First-principles data

At the SevenNet-l3i5+D3(BJ) (machine-learned potential) level, cubic perovskite LAO shows a mean atomic volume of 11 Å3/atom. Experiment gives it a volume of 11.11 Å³/atom (diffraction).
According to SevenNet-l3i5 (machine-learned potential), CaHfO2S (space group P4/mmm, No. 123) (at 9 GPa) has a mean atomic volume of 16 Å3/atom.
According to PBEsol, MnFe2Co (space group Cmmm, No. 65) ((100) plane strained biaxially by +1.5%) has a mean atomic volume of 11 Å3/atom.
According to PET-OMat-S (machine-learned potential), Cd4SSe2Te (space group P3m1, No. 156) ((0001) plane strained biaxially by +0.75%) has a mean atomic volume of 31 Å3/atom.
According to PBE, Pt3Ga2Sb2 (space group C2/m) has a mean atomic volume of 20 Å3/atom.
According to PBE, Fe2Co3Ni3 (space group P-4m2, No. 115) has a mean atomic volume of 11 Å3/atom.
According to PBEsol, TaNbO5 (space group Cm) has a mean atomic volume of 14 Å3/atom.
At the PBE level, SnSi3Ge4 (space group Cm, No. 8) (ordered Cm structure with 42% unlike-atom pairs) shows a mean atomic volume of 24 Å3/atom.
According to PBE, MgSn2CdO4 (space group Pm) has a mean atomic volume of 18 Å3/atom.
At the r²SCAN level, ScHf3Al12 (space group P4mm, No. 99) shows a mean atomic volume of 17 Å3/atom.
At the PBE level, PtCuAl2 (space group P2/m, No. 10) shows a mean atomic volume of 14 Å3/atom.
At the CHGNet 0.3.0 (machine-learned potential) level, hexagonal cadmium telluride shows a mean atomic volume of 37 Å3/atom. As measured, CdTe (F-43m) has a volume of 34.01 Å³/atom (diffraction).
At the PBE+D3(BJ) level, CuInO2 (copper indium oxide) (space group P4mm, No. 99) shows a mean atomic volume of 12 Å3/atom. As measured, CuInO2 (R-3m) has a volume of 13.60 Å³/atom (diffraction).
According to CHGNet 0.3.0 (machine-learned potential), FeCo3 (space group Pmm2) has a mean atomic volume of 11 Å3/atom.
At the PBEsol level, rock-salt TiN (space group Fm-3m) (-1% biaxial strain in the (001) plane) shows a mean atomic volume of 9 Å3/atom. When unstrained TiN (Fm-3m) is measured, the volume is 9.51 Å³/atom (diffraction).
According to r²SCAN, PbSn4Te5 (space group I4/mmm, No. 139) has a mean atomic volume of 33 Å3/atom.
According to r2SCAN+D3(BJ), In3TeSeS (space group Cm, No. 8) (at 3 GPa) has a mean atomic volume of 28 Å3/atom.
According to PBEsol, Ta3MoSe8 (space group Immm, No. 71) (at 20 GPa) has a mean atomic volume of 19 Å3/atom.
At the PBEsol level, CoB (space group Pnma) (+1% uniaxial strain along [100]) shows a mean atomic volume of 8 Å3/atom. Measurements on unstrained CoB (Pnma) find a volume of 7.86 Å³/atom (diffraction).
According to r²SCAN, Ni2AsBr (space group P-6m2, No. 187) (at 15 GPa) (remark: doubtful: it relaxed to a cell whose proportions differ from the given one's by over 8%) has a mean atomic volume of 14 Å3/atom.
At the LDA level, B2 calcium telluride shows a mean atomic volume of 28 Å3/atom. Experiment gives CaTe (Fm-3m) a volume of 31.93 Å³/atom (diffraction).
According to PBE, Ni3Cu3Sn2 (space group Pm, No. 6) has a mean atomic volume of 14 Å3/atom.
At the PBE level, GeBiSbSe4 (space group I-4m2, No. 119) shows a mean atomic volume of 27 Å3/atom.
According to PET-OMAD-S+D3(BJ) (machine-learned potential), 2H-SnS2 (space group P-3m1) (-0.8% biaxial strain in the (0001) plane) has a mean atomic volume of 21 Å3/atom.